First-principles data

Crystal	Symmetry	Case	Method	Remark	Result	experiment
Lu4S3O4	Amm2, #38	fixed Y4S3O4 cell	r2SCAN meta-GGA	-	mean distance to the nearest neighbour 2.266 Å; mean distance from the Lu site to its 4 nearest neighbours 2.229 Å	-
HfTi2SnC4	P3m1, #156	-	PET-OMat-S (machine-learned potential)	-	energy of formation -0.02 eV per atom	-
Al3BNP3	Cm	at 6 GPa	DD-r2SCANH	-	calculated band gap 0.96 eV	-
HgCd3Se2Te2	Cmm2	-	mTASK	-	calculated band gap 1.24 eV	-
ordered Rb0.5Li2.5H2At	C222, #21	-	DSH	-	calculated smallest direct gap 5.289 eV	-
CdCuVO4	Cm, #8	-	r2SCAN meta-GGA	-	mean distance from the Cu site to its 5 nearest neighbours 2.299 Å	-
wurtzite CdTe	P63mc	at 2 GPa	PET-OMAD-S (machine-learned potential)	-	lowest optical phonon at the zone centre (negative if imaginary) 23.24 cm⁻¹; mean lattice thermal conductivity at 300 K 3.559 W/(m K); lattice thermal conductivity across the c axis at 300 K 3.323 W/(m K); lattice thermal conductivity along the c axis at 300 K 4.031 W/(m K); mean lattice thermal conductivity at 300 K with a single isotope of each element 3.607 W/(m K)	CdTe (F-43m) at ambient pressure: thermal conductivity = 0.06 W/(cm K), or 6 W/(m K) (298 K, approximate value), thermal conductivity = 0.06 W/(cm K) (300 K); CdTe (zincblende, F-43m) at ambient pressure: thermal conductivity = 0.06 W/(cm K), or 6 W/(m K)
MgScIrCu	F-43m	-	mBEEF	-	density of states within about 0.2 eV of the Fermi level 0.513 states/eV per atom; mean Fermi velocity 5.243 10⁵ m/s	-
CrB-type yttrium monosilicide	Cmcm, #63	-	DFT (PBEsol)	-	electron-phonon coupling constant λ 0.244; electrons' mean free path at 300 K 8.316 nm	-
Hg2Zn4SeTe5	P3m1, #156	-	DFT (PBEsol)	-	energy of formation -0.32 eV per atom	-
La4RuAu	Cmmm, #65	-	vdW-DF	-	volume 37.1 Å³ per atom	-
Ag2HgPbTe4	I-42m, #121	-	PET-OMat-S (machine-learned potential)	-	lowest optical phonon at the zone centre (negative if imaginary) 26.41 cm⁻¹	-
Na2AuCoO4	Cm, #8	-	CHGNet 0.3.0+D3(BJ) (machine-learned potential)	doubtful: it relaxed to a cell whose proportions differ from the given one's by over 8%	shear modulus (Hill average) 12.88 GPa; Young's modulus (Hill average) 35.19 GPa; Poisson's ratio (Hill average) 0.366; longitudinal speed of sound in a polycrystal 3.278 km/s; transverse speed of sound in a polycrystal 1.506 km/s; elastic Debye temperature 212.8 K	-
NaCl-type strontium monoxide	-	-	WC	-	calculated band gap 3.22 eV	band gap = 5.8 eV
B2 cobalt monosilicide	-	+4.5% shear, axes [001] and [110]	HSE06 hybrid DFT	-	density of states within about 0.2 eV of the Fermi level 0.110 states/eV per atom; spin polarisation near the Fermi level 38.78 %; largest spin moment on one atom 1.091 μB; energy relative to the unstrained cell 5.799 meV/atom; shear stress 3.659 GPa	-
ordered KCsS0.5Se0.5	P4mm, #99	-	r2SCAN meta-GGA	-	mean electron mass 0.38 electron masses	-
α-cristobalite GeO2	P41212	+0.75% uniaxial strain along [100]	DFT (PBEsol)	without LO-TO splitting	top optical phonon 911 cm⁻¹	unstrained GeO2 (rutile-type, P42/mnm): highest zone-centre phonon = 873 cm⁻¹ (300 K, micro-Raman spectroscopy)
Cs4BeSb2	R-3m, #166	-	r2SCAN meta-GGA	-	hole mass (harmonic mean over directions) 1.406 m_e	-
Ca2CoZnO2Se2	P3m1	-	PBEsol+DMFT	not the ground state	largest lasting moment of a d shell in the paramagnet 2.807 μB; largest instantaneous moment of a d shell 2.846 μB	-
GeSnSe2	C2/m	-	PET-OMAD-S (machine-learned potential)	-	volume 23.9 Å³ per atom	-
BaCdB2O5	C2	-	SevenNet-0 (machine-learned potential)	-	energy of formation -2.37 eV per atom	-
3R-tungsten(IV) sulfide	R3m, #160	+1% strain along [11-20], no Poisson relaxation	r2SCAN0	-	calculated smallest direct gap 3.015 eV	unstrained WS2 (3R, R3m): smallest direct gap = 2.06 eV (77 K, A exciton transition energy, exciton binding not added)
Ag2Au2SnPbO4	C2, #5	biaxially strained by +0.5% in the (001) plane	TASK	-	calculated band gap 1.73 eV	-
In4GeO8	C2/m, #12	-	HSE06 hybrid DFT	-	calculated smallest direct gap 2.990 eV	-